Simulation summary

Q: What does r2SCAN+U give for (H3O)V4O10 (Pc)?
A: The V/N is 12.7 Å³ per atom.

Q: What does DFT (PBE) give for Ba2OsH6 (P-3m1)?
A: The V/N is 14.0 Å³ per atom.

Q: What does r2SCAN meta-GGA give for BNTe3 (P321)?
A: The V/N is 26.0 Å³ per atom.

Task: estimate the r2SCAN meta-GGA result for ScUO4 (C2/c).
Answer: V/N 12.2 Å³ per atom

Q: What does r2SCAN+rVV10 give for Li2MnI6 (R-3)?
A: The V/N is 31.6 Å³ per atom.

In experiments on Ag2Te (P21/c), the volume is 22.58 Å³/atom (295 K, diffraction).
Task: estimate the r2SCAN+rVV10 result for beta-Ag2Te (P21/c).
Answer: V/N 23.1 Å³ per atom

Task: estimate the r2SCAN meta-GGA result for NbTc3 (P63/mmc).
Answer: V/N 15.1 Å³ per atom

Measurements on CsNaSe (P4/nmm) find a volume of 33.56 Å³/atom (diffraction).
Task: estimate the r2SCAN meta-GGA result for CsNaSe (P4/nmm).
Answer: V/N 33.7 Å³ per atom